Formula & Symmetry & Case & Method & Remark & Result & observed \\
\hline
Ba2ZnS3 & Pnma, No. 62 & - & HSE & - & net magnetic moment 0.00 μB per atom & - \\
Th4GeAs3 & Pm-3m, No. 221 & - & r2SCAN+rVV10 & - & formation energy -1.45 eV per atom & - \\
strontium dialuminate (SrAl4O7) & C2/c, No. 15 & - & r2SCAN+rVV10 & - & net magnetic moment 0.00 μB per atom & - \\
Dy5Au2Sb & I4/mcm, No. 140 & - & r²SCAN & - & mean energy of a set of vacancies 1.50 eV & - \\
Ta5W3 & P4/mmm, No. 123 & - & r2SCAN+rVV10 & - & net magnetic moment 0.00 μB per atom & - \\
TiOsGe & Ima2 & (110) surface & RPA, on RPBE's structures & - & adsorption energy of CO in the RPA -2.48 eV & - \\
Zr2N & I41/amd & (112) surface, slab: large & BEEF-vdW, on RPBE's structures & - & adsorption energy of H by BEEF-vdW -1.29 eV & - \\
MgHg2CdSe4 & I-42m & - & HSE & - & complexity factor of the holes in HSE06 1.1; hole mass in HSE06, in the lightest direction 0.75 mₑ; hole mass in HSE06, in the heaviest direction 0.86 mₑ; least vertical distance from the holes' band to the next, near its edge, in HSE06 0.03 eV; assured complexity factor of the holes in HSE06 1.1; assured density-of-states mass of the holes in HSE06 0.81 mₑ & - \\
Zn17CoW18N36 & P-3m1, No. 164 & (0001) face & r²SCAN & - & surface energy 1.86 J/m² & - \\
lanthanum orthoarsenate (LaAsO4) & P21/c, No. 14 & (1 1 -1) face & r2SCAN+rVV10 & - & surface energy 0.90 J/m² & - \\
Cr & Im-3m & - & r²SCAN & - & volume 13.0 Å³ per atom & volume = 11.99 Å³/atom (diffraction) \\
Zn8Se7S & F-43m & As on S's site & r2SCAN, against HSE06's band edges & - & defect's acceptor level, above the valence-band top 0.73 eV; defect's deepest level, from the nearer band edge 0.73 eV & - \\
NbPt & Pmma, No. 51 & - & GGA-PBEsol & - & net magnetic moment 0.00 μB per atom & - \\
Ba4Ge2Te5Se3 & P1 & - & r²SCAN & - & net magnetic moment 0.00 μB per atom & - \\
Ho3Er3MnBi2 & P-62m, No. 189 & - & r²SCAN & 4f moments left out & largest atomic moment 3.69 μB; magnetisation 0.05 T; size of the spin polarisation at Fermi level 11 %; lead of parallel spins over the best other order 67 meV per magnetic atom & - \\
Zn5SeS4 & I-4, No. 82 & - & r²SCAN & - & density 4.40 g/cm³; energy above competing phases 4 meV/atom; cohesive energy 3.12 eV/atom & - \\